First-principles data

orthorhombic CrS2 (Fmm2, No. 42) by rev-vdW-DF2 → volume 16.2 Å3/atom
monoclinic Mo4Mn5CrFe2 (C2/m, No. 12) by r²SCAN → calculated energy band gap 0.00 eV
tetragonal Fe4Pd3Ni (I4/mmm, No. 139), ε_biax = -1.6% in the (001) plane by GGA-PBEsol → a 3.640 Å, cell length c 14.99 Å, crystallographic density D_x 10.05 g cm⁻³, average nearest-neighbor distance ⟨d_NN⟩ 2.574 Å, shortest Pd–X distance (X in the first shell) 2.574 Å, distance from Pd to its farthest first-shell neighbor 2.650 Å
cubic CoFe7 (Fm-3m, No. 225) by HISS → total magnetic moment per atom 2.91 Bohr magnetons per atom
rhombohedral Pb2Cd5SeTe6 (R3m, No. 160), with the lattice vectors of Pb2Ge5SeTe6 by GGA-PBEsol → average nearest-neighbor distance ⟨d_NN⟩ 2.992 Å, average distance from the Cd site to its 6 nearest neighbors 2.977 Å
orthorhombic TaOBr3 (Aem2, No. 39) by rev-vdW-DF2 → volume 32.1 Å3/atom
cubic Mn3Ge (Pm-3m, No. 221), -1.5% axial strain in the [001] direction by TM → total magnetic moment per atom 1.32 Bohr magnetons per atom [lab value: unstrained Mn3Ge (D0_22, I4/mmm): saturation moment per atom = 0.23 μB (298 K, composition Mn3.4Ge)]
Mn6SiGeC2 (I-42m) by r2SCAN+rVV10 → total magnetic moment per atom 1.46 Bohr magnetons per atom
monoclinic LaV2O6 (C2/m, No. 12), (010) biaxial strain, ε_∥ = +3%, ε_⊥ = 0 by HSE → total magnetic moment per atom 0.11 Bohr magnetons per atom
cubic Nb4GaS8 (F-43m, No. 216), pressurized to 4 GPa by TM → volume 18.3 Å3/atom [lab value: Nb4GaS8 (F-43m) at ambient pressure: volume = 19.14 Å³/atom (293 K, diffraction)]
monoclinic Sr4Ca2SnGeTe8 (C2/m, No. 12) by PET-OMat-S (machine-learned potential) → volume 34.9 Å3/atom
GeSb2Te4 (I-4m2) by r²SCAN → formation energy from the elements 0.01 eV atom⁻¹ [lab value: GeSb2Te4 (phase not stated): formation enthalpy = -92 kJ/mol]